Simulation summary

At the DFT-HSE06 level, Sn<sub>3</sub>Li<sub>4</sub>O<sub>8</sub> in #166 shows a cell volume per atom of 11 Å^3/atom.
At the DFT-r2SCAN level, GaZn<sub>2</sub>Cu<sub>5</sub>Sc<sub>2</sub> in #166 (treated as non-magnetic) shows a cell volume per atom of 14 Å^3/atom.
According to r2SCANh, ZnLuRbSe<sub>3</sub> in #63 has a cell volume per atom of 28 Å^3/atom.
According to r2SCAN+rVV10, La2GeTe4 in C2/m has a cell volume per atom of 36 Å^3/atom.
At the DFT-r2SCAN level, Pt7Cu5 in Pmm2 shows a cell volume per atom of 14 Å^3/atom.
At the DFT-r2SCAN level, ZrLa<sub>4</sub>N<sub>5</sub> in #12 shows a cell volume per atom of 17 Å^3/atom.
According to DFT-r2SCAN, Ta5W2 in I4/mmm has a cell volume per atom of 17 Å^3/atom.
According to DFT-r2SCAN, ordered Cd<sub>0.75</sub>Zn<sub>0.25</sub>Se in #215 has a cell volume per atom of 27 Å^3/atom.
At the r2SCAN+U level, Mn<sub>2</sub>Sr<sub>2</sub>O<sub>5</sub> in #55 shows a cell volume per atom of 13 Å^3/atom. Experimentally, it has a volume of 12.58 Å³/atom (diffraction).
At the r2SCAN+rVV10 level, ZnCaSr in #129 shows a cell volume per atom of 33 Å^3/atom.
According to DFT-r2SCAN, Sn<sub>2</sub>Zr<sub>5</sub>C<sub>3</sub> in #166 has a cell volume per atom of 17 Å^3/atom.
At the DFT-r2SCAN level, half-Heusler PdYSb shows a cell volume per atom of 24 Å^3/atom.
According to r2SCAN+rVV10, Bi<sub>3</sub>Dy<sub>4</sub>Te in #139 has a cell volume per atom of 30 Å^3/atom.
According to optB86b-vdW, TiSb2H in R3m has a cell volume per atom of 19 Å^3/atom.
According to DFT-r2SCAN, Ni<sub>9</sub>SiSb<sub>2</sub> in #123 has a cell volume per atom of 12 Å^3/atom.
According to r2SCAN+rVV10, BaCaZr2O6 in I4mm has a cell volume per atom of 14 Å^3/atom.